compound, symmetry, theory, volume [Å³/atom], observed
ZrCuGa, P63/mmc, DFT-r2SCAN, 16.2, -
PdV2, P4/nmm, DFT-r2SCAN, 13.9, -
Mn2GeSe4, I-4, r2SCAN+rVV10, 24.6, Mn2GeSe4 (Pnma): volume 23.35 Å³/atom (diffraction)
ZnPdSc2, P4/mmm, DFT-r2SCAN, 18.1, -
Ba5As2PO, Cmc2_1, r2SCAN+rVV10, 31.3, -
Pd2LiS3, R-3m, r2SCAN+rVV10, 18.7, -
Nb2Ti4C3S3, C2/c, DFT-r2SCAN, 12.9, -
Al2Fe3W, P4/mmm, DFT-r2SCAN, 12.8, -
PdBa3, Pnma, DFT-r2SCAN, 46.3, -
Al2ZnNb, P4/mmm, DFT-r2SCAN, 15.3, -
NpNa4O4, C2/m, DFT-r2SCAN, 15.3, -
Cu2Pd3Mn, P-3m1, DFT-r2SCAN, 13.8, -